{"compound": "Y3Rh2Au3", "space_group": "P-62m", "system": "(10-10) facet, 6.2 Å thin film", "method": "PBEsol+DMFT", "calculated bandgap energy [eV]": 0.00}
{"compound": "BaSrPd2Te2", "space_group": "Pc", "method": "PBE0", "calculated bandgap energy [eV]": 1.51}
{"compound": "Al4ZrSiO10", "space_group": "Amm2", "method": "B1WC", "calculated bandgap energy [eV]": 6.17}
{"compound": "NbPd8", "space_group": "I4/mmm", "system": "(100) facet, 8.2 Å thin film", "method": "HSE06", "calculated bandgap energy [eV]": 0.00}
{"compound": "CaAuBi2", "space_group": "I4/mmm", "system": "(100) surface, 4.7 Å film", "method": "HSE06", "calculated bandgap energy [eV]": 0.00}
{"compound": "TaRu", "system": "(010) thin film, thickness: approx. 10 Å", "method": "HSE06", "calculated bandgap energy [eV]": 0.00}
{"compound": "TaRhCoZn", "space_group": "F-43m", "method": "LDA", "calculated bandgap energy [eV]": 0.00}
{"compound": "YCuOS", "space_group": "P4/nmm", "method": "evGW0@r2SCAN", "calculated bandgap energy [eV]": 2.40}
{"compound": "BaSr3Ni2O8", "space_group": "Amm2", "method": "PBEsol+DMFT", "calculated bandgap energy [eV]": 0.00}
{"compound": "Sc7Rh2Se2", "space_group": "Imm2", "method": "HISS", "calculated bandgap energy [eV]": 0.00}
{"compound": "Rh2CuAl3", "space_group": "P4/mmm", "system": "(101) facet, 11.2 Å thin film", "method": "HSE06", "calculated bandgap energy [eV]": 0.00}
{"compound": "iridium monosilicide (IrSi)", "space_group": "P2_1/c", "system": "(010) facet, 6.8 Å thin film", "method": "HSE06", "calculated bandgap energy [eV]": 0.00}
{"compound": "TlCu3Se2", "space_group": "C2/m", "method": "HISS+SOC", "calculated bandgap energy [eV]": 1.01}
{"compound": "FrNaH2", "space_group": "P4/nmm", "system": "(100) surface, 9.0 Å film", "method": "HISS", "calculated bandgap energy [eV]": 3.70}
{"compound": "La3ScO6", "space_group": "Amm2", "method": "optPBE-vdW", "calculated bandgap energy [eV]": 3.75}
{"compound": "CaFeO2Cl", "space_group": "C2/m", "system": "(100) facet, 9.4 Å thin film", "method": "HSE06", "remark": "not the ground state", "calculated bandgap energy [eV]": 2.15}
{"compound": "Zr2PdH2", "system": "(100) thin film, ca. 8 Å thick, outermost hydrogen exchanged for bromine", "method": "HSE06", "calculated bandgap energy [eV]": 0.00}
{"compound": "cadmium monosulfide (CdS)", "space_group": "R3m", "system": "(11-20) facet, 4.1 Å thin film", "method": "LDA", "calculated bandgap energy [eV]": 2.21, "experiment": "bulk CdS (wurtzite, zincblende): band gap 2.42 eV (300 K, direct)"}
{"compound": "MnCoGa", "space_group": "I4mm", "system": "(100) surface, 7.4 Å film", "method": "HSE06", "calculated bandgap energy [eV]": 0.00}
{"compound": "SrO", "space_group": "P63/mmc", "system": "(10-11) surface, 14.9 Å film", "method": "rVV10", "calculated bandgap energy [eV]": 1.55, "experiment": "bulk SrO (Fm-3m): band gap 5.8 eV"}
{"compound": "wurtzite gallium monoarsenide", "method": "HSE06", "calculated bandgap energy [eV]": 1.35, "experiment": "GaAs (F-43m): band gap 1.4 eV (300 K)"}
{"compound": "Li4ScIn3Te8", "space_group": "C2/m", "method": "MS0", "calculated bandgap energy [eV]": 0.23}
{"compound": "SnNb2O6", "space_group": "C2/c", "system": "(001) surface, 5.6 Å film", "method": "optPBE-vdW", "remark": "doubtful: the cells may differ in a second way, such as a distortion that only some of them made, so their differences needn't come from the stated change", "calculated bandgap energy [eV]": 3.06, "experiment": "bulk SnNb2O6 (C2/c): optical gap 2.33 eV (roughly, with about 2.45 eV in most powders from a flux, at an unstated temperature, by diffuse reflectance)"}
{"compound": "LaGd5PtMg2", "space_group": "Amm2", "method": "MS-B86bl", "calculated bandgap energy [eV]": 0.00}
{"compound": "BaCu2Al", "space_group": "P6_3/mmc", "system": "(10-10) facet, 11.1 Å thin film", "method": "r2SCAN+SOC", "calculated bandgap energy [eV]": 0.00}
{"compound": "CaIn3Bi2", "space_group": "C2/c", "system": "(110) facet, 11.2 Å thin film", "method": "PBEsol", "calculated bandgap energy [eV]": 0.00}
{"compound": "calcium pyrovanadate (Ca2V2O7)", "space_group": "C2/m", "system": "(110) facet, 5.6 Å thin film", "method": "HISS", "calculated bandgap energy [eV]": 5.68, "experiment": "bulk Ca2V2O7 (P-1): band gap 2.67 eV (powder, UV-visible absorption edge)"}
{"compound": "CaPtH4", "space_group": "Immm", "system": "(110) facet, 12.0 Å thin film", "method": "HISS", "calculated bandgap energy [eV]": 2.87}
{"compound": "Be2In4SiGeN8", "space_group": "Amm2", "method": "PBEsol", "calculated bandgap energy [eV]": 1.02}
{"compound": "La3Al3Si", "space_group": "Imm2", "method": "HSE06", "calculated bandgap energy [eV]": 0.00}
{"compound": "SnTe3", "space_group": "P4/mmm", "system": "(110) facet, 12.6 Å thin film", "method": "HSE06", "calculated bandgap energy [eV]": 0.00}
{"compound": "InGaAlB2Sb5", "space_group": "Cm", "method": "r2SCAN-L", "calculated bandgap energy [eV]": 0.00}